DFT (PBE) gives ZrSiN2O (Cc, #9) a mean nearest-neighbour (NN) distance of zirconium for a coordination number of 4 of 2.084 Å.
PBE+rVV10L gives an isolated sheet of SnBiSbTe4 (R3m, #160) (1 layer thick) (remark: doubtful) an electron affinity (EA) of 4.30 eV.
DFT (PBEsol) gives Cd2PI (11-20) (R3m, #160) (slab thickness = 6.5 Å) an average distance from each atom to its closest neighbor of 2.544 Å, a z_max − z_min of the slab's atomic positions of 4.845 Å and a minimum nearest-neighbour distance of 2.422 Å.
HSE06 hybrid DFT gives MgFe2O4 (Fd-3m) (remark: not the ground state) a total magnetic moment per atom of 1.43 μ_B/atom. When it is measured, the saturation moment per atom is 0.157 μB (spinel).
PBE+D3(BJ) predicts that Bi2InSbS2Te4 (Pm, #6) has a directional harmonic mean hole mass ⟨1/mh*⟩⁻¹ of 0.207 m_e, a polycrystalline shear modulus in the Voigt-Reuss-Hill approximation of 18.06 GPa, an aggregate Young's modulus Y (VRH) of 46.26 GPa, a highest Γ-point phonon frequency of the simulation cell of 204.4 cm-1, an E_mix (ref. BiSbSTe2 and BiInSTe2, both R3m) of -5.215 meV atom⁻¹ and a Poisson's ratio from the Hill-averaged bulk and shear moduli of 0.281.
r2SCAN meta-GGA gives ordered Sc0.6In0.4N (Immm, #71) a mean atomic volume of 12.0 Å³/atom.
r2SCAN meta-GGA predicts that a neutral vacant tantalum site (7-fold site) in Ta3B4 (Immm, #71) (35-atom supercell, B-rich conditions) has a formation energy of 1.21 eV.
DFT-LDA gives Heusler LiIrGa2 (110) (slab thickness = 6.4 Å) a WF of 4.60 eV.
DFT (PBEsol) predicts that the (110) surface of GeSi3 (Pmn21) (10.4 Å film, hydrogen-capped) has an IP of 4.91 eV.
DFT (PBEsol) predicts that a neutral titanium-on-chromium antisite in TiCrC2 (R-3m, #166) (28-atom supercell, referenced to the pure elements) has a formation energy of -1.67 eV.
DFT (PBEsol) gives Hf3Sn3N8 (R-3m, #166) a mean atomic volume of 13.1 Å³/atom.
r2SCAN meta-GGA predicts that ordered Ga0.75Al0.25N (010) (Cm, #8) (slab thickness = 4.8 Å) (remark: doubtful: it includes the strain energy of another functional's geometry) has a surface energy per unit area of 2.22 J/m2.
PBE+D3(BJ) gives an isolated sheet of CdI2-type TiTe2 (5L) a WF of 4.82 eV. Experiment gives TiTe2 (1T-CdI2 type, P-3m1) a work function of 5.5 eV ((001) face, very-low-energy electron diffraction).
PBE0@PBE gives BaGeO3 (001) (P212121, #19) (slab thickness = 6.4 Å) an IP of 6.87 eV.
DFT (PBEsol) predicts that Pt5Rh3 (I4/mmm, #139) has a unit-cell parameter a of 5.471 Å and a c of 7.725 Å.
PET-OMat-S (machine-learned potential) gives Y3ThP8 (Pm, #6) a mean atomic volume of 19.7 Å³/atom.
vdW-DF gives SnGe3Te4 (R3m) a calculated energy gap of 0.00 eV.
r²SCAN0 gives germanium substituting for arsenic (site 2 of 5) in Al6As5Sb (P3m1, #156) (Ge doping level: 5%) (remark: doubtful: the k-mesh, or the interpolation on it, may be too coarse) a calculated largest energy gap near the Fermi level of 1.446 eV, a net spin magnetization integrated over the cell of 0.000 Bohr magnetons and a largest local magnetic moment (spin contribution) of 0.000 Bohr magnetons.
HSE06@PBE gives a sheet of HfNBr (Pmmn) (1 layer) a calculated minimum direct band gap of 3.364 eV.
DFT (PBEsol) predicts that MoRu (11-20) (P-6m2, #187) (slab thickness = 6.8 Å) has a density of states within about 0.2 eV of the Fermi energy of 1.205 states/eV per atom.
PET-MAD-S 1.6+D3(BJ) (machine-learned potential) gives Si substituting for Ga (next to 1 As and 3 Sb) in Ga2Al3As4Sb (Cm) (1 in 6) a substitution energy of 0.67 eV.
DFT (PBE) predicts that Zr6NiTe2 (P-62m) has a unit-cell parameter a of 7.732 Å, a c of 3.708 Å, a density of 7.450 g/cc, an average distance from each atom to its closest neighbor of 2.826 Å and a mean nearest-neighbour (NN) distance of nickel for a coordination number of 6 of 2.620 Å.
DFT (PBEsol) predicts that a neutral nitrogen self-interstitial in rocksalt InN (Fm-3m, #225) (32-atom supercell, N-rich conditions) has a formation energy of 2.62 eV.
r2SCAN meta-GGA gives Heusler Ru2FeSn (remark: doubtful: it includes the strain energy of another functional's geometry) a heat of formation of -0.11 eV/atom.